DFT results

* Ga6Al2P7As in P3m1, +0.75% biaxial strain in the (0001) plane: HSE06@PBE calculated energy gap 1.99 eV
* orthorhombic HfZr2TiN4 in No. 25, -1% biaxial strain in the (001) plane: DFT-r2SCAN calculated energy gap 0.00 eV
* VReSe4 in P-6m2: rev-vdW-DF2 calculated energy gap 0.00 eV
* B1 NaF, at 6 GPa: GW (G0W0@PBE) calculated energy gap 11.55 eV [lab value: NaF (NaCl structure, Fm-3m) at ambient pressure: band gap 11.6 eV]
* monoclinic Ir3NiGe2Si2 in No. 6: DFT-r2SCAN calculated energy gap 0.00 eV
* WMoSeS2Te, freestanding sheet, +1.6% uniaxial strain along a shortest lattice vector: HSE06@PBE calculated energy gap 1.97 eV
* CsNiCl3-type CsCdBr3, +2% uniaxial strain along [11-20], other dimensions held: DFT-PBE calculated energy gap 2.92 eV [lab value: unstrained CsCdBr3 (P63/mmc): optical gap 4.1 eV (experimental value quoted from earlier work)]
* luzonite-type InGa3As4, -1.2% biaxial strain in the (001) plane: HSE06+D3(BJ)-ATM calculated energy gap 1.02 eV [lab value: In0.25Ga0.75As (alloy, F-43m): band gap 1.18 eV (film, strained on GaAs, optical measurement)]
* ilmenite-type ZnSnO3 in No. 148: DFT-PBEsol calculated energy gap 1.48 eV [lab value: optical gap 3.7 eV (at an unstated temperature, by optical absorption)]
* hexagonal LaAlO3 in No. 194: DFT (LDA) calculated energy gap 3.21 eV [lab value: LaAlO3 (amorphous): band gap 5.6 eV]
* tetragonal ZnGeO2 in No. 129: DFT (LDA) calculated energy gap 1.15 eV
* NbCoSi in P-62m, +3.38% shear strain between [0001] and [1-100]: SCAN calculated energy gap 0.00 eV
* Li2ReMoO6 in R-3: PBEsol+U calculated energy gap 0.00 eV
* orthorhombic TiMoAl6 in No. 65: SCAN calculated energy gap 0.00 eV
* L12 SnPd3 in No. 221: DFT-HSE06 calculated energy gap 0.00 eV
* trigonal Pb2SbBr in No. 156, +1.5% biaxial strain in the (0001) plane: DFT-r2SCAN calculated energy gap 0.53 eV